formula, space group, system, functional, remark, result, expt.
MnS, R-3m, -, LDA, -, calculated widest band gap in the vicinity of the Fermi level 0.776 eV; calculated energy gap between occupied and unoccupied states 0.776 eV, -
PtTe, "R-3m, rhombohedral", -, vdW-DF-cx, -, density of states within about 0.4 eV of the Fermi energy 0.459 states/eV per atom, -
Li, Fm-3m, -, PET-MAD-S 1.6 (machine-learned potential), -, V/N 21 Å³/atom, volume 21.35 Å³/atom (diffraction)
ScV2N2Br, "P-6m2, hexagonal", "(11-20) face, 7.8 Å slab", GGA-PBE, -, workfunction 3.5 eV, -
Ti4VCrC4, "P-1, triclinic", "sulfur on the carbon site (S_C) (next to 2 Cr, 3 Ti and 1 V), 1 in every 12 substituted", LDA, -, cell parameter a 3.007 Å; b 5.195 Å; c-axis lattice parameter 7.277 Å; mean dopant–neighbour distance over the 6 closest atoms 2.230 Å; ΔV/V (per-atom volumes) 3.035 %, -
delta-Ni2Al3, -, "(0001) face, 14.8 Å slab", MACE-MPA-0 (machine-learned potential), -, γ_surf 1.8 J/m^2, -
B2 MgAu, -, "(110) face, 9.3 Å slab", PET-MAD-S 1.6 (machine-learned potential), -, γ_surf 1.0 J/m^2, -
CuPt-type In0.5Ga0.5P, -, -, GGA-PBE, -, V/N 24 Å³/atom, -
Co, -, "(0001) film, about 8 Å thick, with Pd for the outermost Co", GGA-PBEsol, -, average nearest-neighbour interatomic distance 2.424 Å; thickness d from the bottommost to the topmost atom 6.337 Å; nearest-neighbour distance from a substitution site to the rest of the slab 2.630 Å, -
TiPBr, Pmmn, "sheet, 1 layer", PET-OMAD-S (machine-learned potential), doubtful: it includes the strain energy of another functional's geometry, ΔHf -1.0 eV/atom, -
VSnSe4, "C2/m, monoclinic", "2D slab, 2L", LDA, doubtful, workfunction 5.6 eV, -
ordered Hg0.5Zn0.5F2, -, "(100) thin film, ~10 Å slab cut parallel to the {110} planes of the tetragonal parent structure", LDA, -, ionization energy 7.9 eV, -
W3MoS6Se2, "Cm, monoclinic", "neutral sulfur vacancy (V_S) (site 5 of 6), vs. pure elements, 36 atoms/cell", PBE+D3(BJ), -, E_form 3.3 eV, -
Fe5Co4Pt, P4/mmm, "Ni substituting for Co (13-fold site), 12.5% Ni", GGA-PBEsol, -, density of states within about 0.4 eV of the Fermi energy 0.856 states/eV per atom; spin polarization P close to the Fermi level -56.50 %; total spin moment ms of the cell 40.89 μ_B; largest local magnetic moment (spin contribution) 2.815 μ_B, -
Sr2TiRuO6, "I4/m, tetragonal", "neutral oxygen vacancy (V_O) (site 2 of 2), vs. pure elements, 30 atoms/cell", GGA-PBE, -, E_form 4.1 eV, -
beta-vanadium pentoxide, -, "2D slab, 1 monolayer", PBE+D3(BJ), -, ionization energy 8.8 eV, -
ordered W0.5Mo0.5Si2, "C2/m, monoclinic", -, GGA-PBE, doubtful: it includes the strain energy of another functional's geometry, ΔHf -0.4 eV/atom, -
K2Au3, -, "(100) thin film, approximately 7 Å thick", GGA-PBEsol, -, cell parameter a 5.443 Å; b 9.980 Å; average nearest-neighbour interatomic distance 2.939 Å; thickness d from the bottommost to the topmost atom 5.471 Å, -
titanium, "P6/mmm, hexagonal", "(0001) face, 13.2 Å slab", GGA-PBEsol, doubtful: it includes the strain energy of another functional's geometry, γ_surf 2.7 J/m^2, Ti (phase not stated): mean surface energy 1.69 J/m² (at melting point)
BaCd2CTe, P3m1, -, PET-MAD-S 1.6 (machine-learned potential), -, V/N 26 Å³/atom, -
beta-lithium phosphate, -, -, r²SCAN, -, cell parameter a 6.076 Å; b 5.209 Å; c-axis lattice parameter 4.813 Å, "a = 6.115, b = 5.239, c = 4.855 Å (diffraction, on the paper's own axes)"
tin, "Cmce, orthorhombic", "(001) face, 9.7 Å slab", GGA-PBEsol, -, workfunction 4.0 eV, Sn (I41/amd): work function 4.43 eV (contact potential difference)
CuPt-ordered AlGaAs2, R3m, "(11-20) surface, 4.0 Å film", r²SCAN, -, EA 3.7 eV, -
PdNi, -, "(100) thin film, ~13 Å slab cut parallel to {111} of the cubic parent structure, with Au occupying the outermost Pd sites", vdW-DF-C09, -, workfunction 5.2 eV, -
Cd2Sn2AsP3, "C2, monoclinic", -, HSE06, -, calculated band gap 0.8 eV, -
Ga2AlAs2Sb, "Cm, monoclinic", -, HSE06@PBE, -, calculated band gap 1.0 eV, -
TiTaRu2, "Fm-3m, cubic", "(110) face, 8.8 Å slab", LDA (VWN), doubtful, density of states within about 0.2 eV of the Fermi energy 0.731 states/eV per atom, -
BaClBr, P4/nmm, "(100) surface, 9.9 Å film", GGA-PBEsol, doubtful: it includes the strain energy of another functional's geometry, γ_surf 0.3 J/m^2, -
potassium phosphide, "P63/mmc, hexagonal", "neutral phosphorus vacancy (V_P), 24-atom supercell, K-rich conditions", LDA, -, E_form 1.2 eV, -
NaLiAl2O4, "Pc, monoclinic", "magnesium on the lithium site (Mg_Li), 1 in every 4 substituted", GGA-PBE, -, ΔE_sub 1.6 eV, -
α-quartz silica, -, -, HSE06, -, calculated widest band gap in the vicinity of the Fermi level 7.534 eV; calculated energy gap between occupied and unoccupied states 7.534 eV, "band gap 9.0 eV (quartz, approximate)"
germanium disulfide, "P42/nmc, tetragonal", "2D slab, 1 monolayer", r2SCAN+D3(BJ), -, calculated band gap 1.9 eV, bulk GeS2 (phase not stated): band gap 3.4 eV